HSE gives Ti2W2Ru (I4/mmm) a volume of 15.2 Å³/atom. PET-OMat-S (machine-learned potential) predicts that In5P4Sb (I-4) has a volume of 28.2 Å³/atom. r²SCAN predicts that TiNiGa (P-62m) (+0.5% biaxial strain in the (10-10) plane) has a volume of 13.7 Å³/atom. In experiments on unstrained TiNiGa (P-62m), the volume is 14.08 Å³/atom (diffraction). WC predicts that BaSrSn2Te4 (P2/m) has a volume of 35.7 Å³/atom. N12 gives Ba2Ga3Sn (Pmm2) a volume of 29.4 Å³/atom. HSE06+D3 gives In2TeSe (Cm) (+2% uniaxial strain along [010]) a volume of 31.3 Å³/atom. GGA-PBEsol predicts that Al5InAs6 (P-31m) has a volume of 18.9 Å³/atom. DFT-LDA predicts that GeAs2Te4 (R-3m) has a volume of 26.3 Å³/atom.